DFT results

At the CHGNet 0.3.0 (machine-learned potential) level, ordered Mg₀.₂₅Zn₀.₇₅O (Cm, monoclinic) shows a mean atomic volume of 12 A^3/atom. At the MACE-MPA-0 (machine-learned potential) level, Sn3GeO8 (Cmmm) shows a mean atomic volume of 12 A^3/atom. At the Stillinger-Weber (force field) level, Zn₆S₅Te (Cm, monoclinic) (-2% uniaxial strain along [100]) shows a mean atomic volume of 21 A^3/atom. When unstrained TaC (Fm-3m) is measured, the volume is 11.04 Å³/atom (diffraction). At the PBEsol level, rocksalt TaC (Fm-3m, cubic) (+1.5% uniaxial strain along [111]) shows a mean atomic volume of 11 A^3/atom. According to PBE, KW₃O₉ (P6mm, hexagonal) (+2.4% uniaxial strain along [0001]) has a mean atomic volume of 15 A^3/atom. According to PBEsol, ordered ZnSn₀.₅Ge₀.₅O₃ (R3, rhombohedral) (+3% uniaxial strain along [0001]) has a mean atomic volume of 11 A^3/atom. As measured, unstrained Ni6BSi2 (P-62m) has a volume of 10.38 Å³/atom (diffraction). At the PET-OMAD-S (machine-learned potential) level, Ni₆BSi₂ (P-62m, hexagonal) (-0.8% biaxial strain in the (10-10) plane) shows a mean atomic volume of 10 A^3/atom. At the MACE-MPA-0 (machine-learned potential) level, Cd₇S₅Se₂ (R3m, rhombohedral) (-4.5% biaxial strain in the (0001) plane) shows a mean atomic volume of 26 A^3/atom. According to PBE, Mg₃In₃Si₂ (Pm, monoclinic) has a mean atomic volume of 23 A^3/atom. According to PET-OMat-S (machine-learned potential), CoNi2Si6 (Immm) has a mean atomic volume of 13 A^3/atom. Experimentally, GaAs (F-43m) has a volume of 22.59 Å³/atom (diffraction). At the PBE level, zincblende GaAs shows a mean atomic volume of 24 A^3/atom. At the BLYP level, NiAl₇ (P-6m2, hexagonal) (+0.75% biaxial strain in the (0001) plane) shows a mean atomic volume of 17 A^3/atom. According to PBEsol, Hf₂P (P-62m, hexagonal) (+3% biaxial strain in the (0001) plane) has a mean atomic volume of 18 A^3/atom. According to PET-OMat-S (machine-learned potential), Fe₂PtPdNi₄ (Pmmm, orthorhombic) has a mean atomic volume of 12 A^3/atom. At the MACE-MPA-0 (machine-learned potential) level, Y3Sc4InN8 (Pm) (at 6 GPa) shows a mean atomic volume of 13 A^3/atom. When CdSO4 (Pmn21) is measured, the volume is 12.12 Å³/atom (diffraction). According to SevenNet-0 (machine-learned potential), α-CdSO₄ (Pmn2₁, orthorhombic) has a mean atomic volume of 13 A^3/atom. According to PBE, Ta₃Ru₂Rh₂Co₅ (Pmm2, orthorhombic) has a mean atomic volume of 13 A^3/atom. At the PBE level, Sn₆GeC₉ (R3m, rhombohedral) shows a mean atomic volume of 15 A^3/atom. In the lab, ZrO2 (Pca21) shows a volume of 11.28 Å³/atom (diffraction). According to PET-OMAD-S (machine-learned potential), ZrO2 (Pca21) has a mean atomic volume of 11 A^3/atom. According to r²SCAN, NbSiC₂ (P6₃mc, hexagonal) (at 4 GPa) has a mean atomic volume of 12 A^3/atom. At the MACE-MPA-0 (machine-learned potential) level, CoRu (R-3m, rhombohedral) shows a mean atomic volume of 13 A^3/atom. According to PBE, ZrNb2N3 (P-62m) has a mean atomic volume of 11 A^3/atom. At the PBEsol level, LaLuAl₂O₆ (I-42m, tetragonal) (+3% biaxial strain in the (001) plane) shows a mean atomic volume of 11 A^3/atom. According to GFN1-xTB (tight binding), ordered Ge₀.₇₅Sn₀.₂₅ (P-4m2, tetragonal) (+2% biaxial strain in the (100) plane) has a mean atomic volume of 27 A^3/atom. At the PET-OMAD-S+D3(BJ) (machine-learned potential) level, ordered YSc₁.₅Ga₀.₅N₃ (C2/m, monoclinic) shows a mean atomic volume of 12 A^3/atom. According to MACE-MPA-0 (machine-learned potential), SnZrO₃ (Pm-3m, cubic) has a mean atomic volume of 15 A^3/atom. Experimentally, unstrained MnSe (P63mc) has a volume of 24.70 Å³/atom (diffraction). According to PBEsol, MnSe (R-3m, rhombohedral) (-0.75% biaxial strain in the (0001) plane) has a mean atomic volume of 18 A^3/atom. According to PBE+rVV10L, InGaTe2 (I222) (+1.6% biaxial strain in the (001) plane) has a mean atomic volume of 30 A^3/atom. As measured, TaVO5 (Pnma) has a volume of 16.19 Å³/atom (diffraction). According to MACE-MPA-0+D3(BJ) (machine-learned potential), TaVO₅ (Cm, monoclinic) has a mean atomic volume of 13 A^3/atom. Experimentally, RhIn (Pm-3m) has a volume of 16.32 Å³/atom (diffraction). According to r²SCAN, CsCl-type RhIn (Pm-3m) has a mean atomic volume of 17 A^3/atom. Experimentally, unstrained Ni3Sn4 (C2/m) has a volume of 17.86 Å³/atom (diffraction). At the PBEsol level, Ni₃Sn₄ (C2/m, monoclinic) (+1% biaxial strain in the (001) plane) shows a mean atomic volume of 18 A^3/atom. In the lab, NiCl2 (R-3m) shows a volume of 20.31 Å³/atom (diffraction). According to LDA, CdCl2-type NiCl2 (R-3m) has a mean atomic volume of 18 A^3/atom.